Calculated properties

Q: What does DFT-PBEsol give for Au$_2$Pd$_3$V (space group Cmmm, #65) (remark: not the ground state)?
A: The formation energy is -0.18 eV atom⁻¹.

Task: estimate the DFT (r2SCAN) result for BiMgO$_3$ (space group R-3, #148) (remark: without LO-TO splitting).
Answer: top zone-centre optical mode 586 cm⁻¹

Q: What does DFT (LDA) give for Al4PAsSb2 (space group P-4m2)?
A: The theoretical bandgap energy is 0.57 eV.

Q: What does DFT (r2SCAN) give for Pd$_2$IrMg$_6$ (space group P-3m1, #164)?
A: The electrical resistivity at 300 K is 9.4 μΩ-cm.

Q: What does hybrid DFT (HSE06) give for TaTiMo2 (space group C2/m) (on the lattice of TaWMo2)?
A: The theoretical bandgap energy is 0.00 eV.

Task: estimate the DFT-PBEsol result for Cr$_2$Ta (space group Fd-3m, #227).
Answer: lowest zone-center optical phonon frequency (negative if imaginary) 154.0 cm⁻¹

Task: estimate the DFT (r2SCAN) result for rock-salt CsF (space group Fm-3m).
Answer: V/N 27.2 Å³/atom
Measurements on it find a volume of 27.11 Å³/atom (diffraction).

Q: What does DFT-PBEsol give for Zn3SSeTe (space group Imm2) (remark: doubtful)?
A: The ε$_∞$ (isotropic average) is 7.682 and the static refractive index n(0) averaged over directions is 2.772.

Task: estimate the DFT-PBEsol result for CuNiRhTa (space group I-4m2, #119).
Answer: bulk modulus K 242 GPa

Task: estimate the DFT-PBEsol result for Be2ZnCdTe4 (space group Pc).
Answer: lowest zone-center optical phonon frequency (negative if imaginary) 40.66 cm⁻¹

Q: What does DD-RSH-CAM give for scandium orthotantalate (space group I-4m2, #119) (-0.75% uniaxial strain along [001])?
A: The theoretical minimum direct band gap is 5.487 eV.

Q: What does hybrid DFT (HSE06) give for Ti3Mn2Pd (space group P4/mmm) (on the lattice of Hf3Mn2Pd)?
A: The theoretical bandgap energy is 0.00 eV.

Task: estimate the hybrid DFT (HSE06) result for PbGe3Se2Te2 (space group Cm).
Answer: theoretical minimum direct band gap 1.045 eV

Q: What does DFT-PBEsol give for CdSe (space group R3m) (on the lattice of CdS) (remark: without LO-TO splitting)?
A: The top zone-centre optical mode is 232 cm⁻¹.

Q: What does DFT-PBEsol give for AlB$_2$N$_3$ (space group P6$_3$mc, #186) (-1.5% biaxial strain in the (0001) plane)?
A: The V/N is 7.2 Å³/atom.

Task: estimate the DFT (r2SCAN) result for KCuH2 (space group C2/m) (+3% uniaxial strain along [001], other dimensions held) (remark: without LO-TO splitting).
Answer: top zone-centre optical mode 1379 cm⁻¹

Q: What does PET-OMat-S (machine-learned potential) give for chalcopyrite-type zinc tin diphosphide?
A: The lattice thermal conductivity (κ$_{xx}$ + κ$_{yy}$ + κ$_{zz}$)/3 at room temperature is 33.04 W/m-K, the lattice thermal conductivity perpendicular to the c axis at room temperature is 32.52 W/m-K, the lattice contribution to the c-axis thermal conductivity at room temperature is 34.07 W/m-K and the average κ$_L$ at room temperature (isotopically pure) is 37.59 W/m-K.
Measurements on it find a thermal conductivity of 4.2 W/(m K) (polycrystal, 300 K, flash thermal diffusivity).

Q: What does HISS give for SnAlS$_2$ (space group R-3m, #166)?
A: The theoretical bandgap energy is 0.00 eV.

Q: What does PBEsol+SOC give for PtCo$_2$Ti (space group P4/mmm, #123) (-2.25% biaxial strain in the (001) plane)?
A: The magnetic moment per atom is 0.45 Bohr magnetons per atom.

Q: What does vdW-DF2 give for OsTi$_3$ (space group Immm, #71)?
A: The formation energy is -0.43 eV atom⁻¹.

Task: estimate the hybrid DFT (HSE06) result for Zn$_6$Ru (space group Fm-3m, #225) (remark: doubtful: it includes the strain energy of another functional's geometry).
Answer: formation energy -0.16 eV atom⁻¹

Q: What does mBEEF give for V2Nb3N5 (space group P-6m2)?
A: The formation energy is -1.17 eV atom⁻¹.

Task: estimate the DFT-PBEsol result for Al3PAsSb (space group Cm) (+2.25% shear strain between [010] and [001]).
Answer: energy relative to the unstrained structure 1.495 meV/atom and τ 0.888 GPa

Task: estimate the DFT (r2SCAN) result for ThCr2Si2-type Co$_2$LaP$_2$ (space group I4/mmm, #139) (at 6 GPa).
Answer: magnetic moment per atom 0.26 Bohr magnetons per atom
When Co2LaP2 (I4/mmm) at ambient pressure is measured, the saturation moment per atom is 0.16 μB.

Q: What does DFT (r2SCAN) give for Ga$_3$InAu$_4$Hf$_4$ (space group P-43m, #215) (at 3 GPa) (remark: without LO-TO splitting)?
A: The top zone-centre optical mode is 201 cm⁻¹.

Q: What does DFT (r2SCAN) give for tellurium(IV) oxide (space group Fdd2, #43) (+2% biaxial strain in the (001) plane)?
A: The first-shell Te bond distance (max.) is 2.150 Å and the lattice strain perpendicular to the (001) planes is -1.785 %.

Q: What does DFT (LDA) give for SrCaZnGa (space group F-43m) (on the lattice of SrCaMgGa)?
A: The average DOS within approximately ±0.2 eV of the Fermi level is 0.680 states/eV per atom.

Q: What does HISS give for niobium monoarsenide (space group I4$_1$md, #109) (+1% biaxial strain in the (110) plane)?
A: The V/N is 17.4 Å³/atom.
As measured, unstrained NbAs (I41md) has a volume of 17.39 Å³/atom (diffraction).

Task: estimate the DFT-PBEsol result for Mg$_2$Ti$_3$ (space group R-3m, #166).
Answer: V/N 18.3 Å³/atom

Task: estimate the DFT-PBEsol result for sodium azide (space group I4/mcm, #140).
Answer: V/N 12.5 Å³/atom

Task: estimate the DFT (r2SCAN) result for CuPtZr$_4$ (space group I422, #97).
Answer: lowest zone-center optical phonon frequency (negative if imaginary) 103.8 cm⁻¹

Task: estimate the DFT-PBEsol result for Zn$_2$SrK$_2$S$_4$ (space group C2/m, #12).
Answer: theoretical minimum direct band gap 2.196 eV